Formula & Space group & Case & Theory & Remark & Result & experimental value \\
\hline
AlCl3 & C2/m & +1% uniaxial strain along [010] & PBE+D3(BJ) & - & V/N 22.5 A^3/atom & unstrained AlCl3 (C2/m): volume 22.09 Å³/atom (diffraction) \\
rhombohedral WMo & R3, #146 & [1-100] axis strained uniaxially by +0.5% & PBE & - & lattice parameter c 8.742 angstrom; D$_{calc}$ 14.33 g/cm^3; ⟨d$_{NN}$⟩ 2.603 angstrom; shortest center-to-vertex distance in the W coordination polyhedron 2.528 angstrom; maximum distance from W to its first-shell neighbors 3.118 angstrom; mean strain normal to the load axis -0.167 % & - \\
hexagonal Mo$_2$CoNiP$_2$ & P-62m, #189 & sheared by +4.5% between the [0001] and [1-100] axes & PBE & - & E(ε) − E(0) 9.625 meV/atom; shear stress τ 5.536 GPa & - \\
ZrTi2N2O & I4mm & - & MACE-MPA-0 (machine-learned potential) & - & V/N 10.8 A^3/atom & - \\
tetragonal Sr$_2$ZrSnO$_6$ & I4/m, #87 & -0.8% isotropic strain within the (100) plane & PBEsol & - & V/N 13.4 A^3/atom & - \\
trigonal CdHgZn$_2$S$_4$ & P3m1, #156 & - & PBE+D3(BJ) & - & harmonic average of the effective mass of holes over crystal directions 0.319 mₑ & - \\
Mg2Co3Pt3C2 & P-4m2 & - & MACE-MPA-0 (machine-learned potential) & - & V/N 12.5 A^3/atom & - \\
tetragonal YSc$_4$InN$_6$ & P4mm, #99 & - & PET-OMat-S (machine-learned potential) & - & formation energy per atom -1.53 eV atom⁻¹ & - \\
monoclinic AuAg$_3$Sn$_4$ & P2/m, #10 & - & PET-OMAD-S (machine-learned potential) & - & V/N 22.5 A^3/atom & - \\
monoclinic AlGa$_2$BN$_4$ & Pm, #6 & - & PBE & - & V/N 9.9 A^3/atom & - \\
t-ZrO$_2$ & - & - & RPBE & doubtful: it includes the strain energy of another functional's geometry & formation energy per atom -3.18 eV atom⁻¹ & ZrO2 (monoclinic, P21/c): formation enthalpy -261.5 kcal/mol (298 K) \\
triclinic Zn$_4$S$_2$SeTe & P1, #1 & 50% unlike-species pairs, P1 ordering & HSE03 & - & calculated energy gap 1.59 eV & - \\